Simulation summary

formula & space group & case & functional & volume [A^3/atom] & experimental value \\
\hline
Ti2PdAl3 & R-3m & - & DFT-r2SCAN & 16 & - \\
MgZn$_{2}$SeTe$_{2}$ & P3m1 & - & revTPSS & 28 & - \\
Cd$_{2}$SnSiP$_{4}$ & I$\bar{4}$ & - & PET-OMat-S (machine-learned potential) & 24 & - \\
C$_{5}$N$_{4}$ & R3c & 1 GPa & r²SCAN+D3(BJ) & 13 & - \\
Rb$_{4}$AlGa$_{3}$Si$_{2}$Ge$_{2}$ & Imm2 & uniaxial [001] strain of +1.6% & PET-MAD-S 1.6+D3(BJ) (machine-learned potential) & 29 & - \\
HfTi2SiC4 & P3m1 & - & DFT-PBEsol & 13 & - \\
SnWS$_{2}$Se$_{2}$ & Cm & - & r²SCAN+rVV10 & 23 & - \\
ordered Si$_{0.5}$Ge$_{0.5}$O$_{2}$ & Cc & ε$_{biax}$ = +1.6% in the (001) plane & DFT-r2SCAN & 16 & - \\
Mg$_{4}$NbS$_{5}$ & I4/m & - & MACE-MPA-0 (machine-learned potential) & 18 & - \\
BaLaAgS$_{3}$ & Cmcm & uniaxial [001] strain of -3% & MACE-MPA-0 (machine-learned potential) & 26 & - \\
AgZr$_{3}$ & I4/mmm & - & DFT-PBEsol & 20 & AgZr3 (P4/mmm): volume 20.78 Å³/atom (diffraction) \\
TiNi2 & Cmcm & +2% uniaxial strain along [010] & DFT-PBEsol & 12 & - \\
Ti$_{2}$Nb$_{2}$CN$_{3}$ & Amm2 & - & DFT-r2SCAN & 11 & - \\
hexagonal BaBr$_{2}$ & - & - & DFT-PBEsol & 33 & BaBr2 (Pnma): volume 33.90 Å³/atom (diffraction) \\
CdSe & Fm$\bar{3}$m & - & DFT-r2SCAN & 23 & CdSe (P63mc): volume 28.05 Å³/atom (diffraction) \\
SnB2TiO6 & R-3 & - & DFT-PBEsol & 11 & - \\
MgCd4SeTe4 & Imm2 & - & DFT (LDA) & 32 & - \\
ordered Sn$_{0.2}$Ge$_{0.8}$ & C2/m & - & DFT-r2SCAN & 25 & - \\
Mn$_{2}$AlGe & I4mm & uniaxial [110] strain of +1% & DFT-r2SCAN & 13 & - \\
BaCuPF & P4/nmm & - & HISS & 19 & - \\
CdCu2O3 & Pmmn & - & DFT-r2SCAN & 12 & - \\
LaIr2B2N & I4/mmm & - & LAK & 13 & - \\
AcF$_{2}$I & P$\bar{3}$m1 & uniaxial [1$\bar{1}$00] strain of -2.4% & r²SCAN+D3(BJ) & 24 & - \\
HgZnSeTe & R3m & - & B3LYP+SOC & 31 & - \\